Simulation summary

DFT (r2SCAN) run on SrLaMgRuO6 (Pc), (11-1) surface (remark: may be polar) finished: surface energy = 1.45 J/m²
hybrid DFT (HSE06) run on SmHI2 (P6_3/mmc) (remark: 4f levels left out) finished: calculated band gap = 3.60 eV
r2SCAN+rVV10 run on HgAsP (R3m) finished: shear modulus = 15 GPa, Young's modulus = 39 GPa
DFT (r2SCAN) run on Sr3GeN3 (R-3) finished: density = 4.73 g/cm³, energy above competing phases = -2 meV/atom, cohesive energy = 4.18 eV/atom
DFT (r2SCAN) run on orthorhombic perovskite GaLaO3 finished: bulk modulus = 180 GPa [lab value: bulk modulus 165 GPa (second-order Birch-Murnaghan fit to published V-P data)]
PBEsol+U+V run on VTcOF5·4H2O (P2_1), element: V finished: mean U by linear response = 6.35 eV, mean V to the ligands by linear response = 1.57 eV, d share of the valence-band top by PBEsol+U+V = 65 %
DFT (r2SCAN) run on RbAlSiO4 (Pna21) finished: formation energy = -3.02 eV per atom
DFT (r2SCAN) run on Ga3Mn5 (P4/mmm) finished: largest atomic moment = 3.87 μB, magnetisation = 0.00 T, size of the spin polarisation at Fermi level = 0.00 %, lead of parallel spins over the best other order = -91 meV per magnetic atom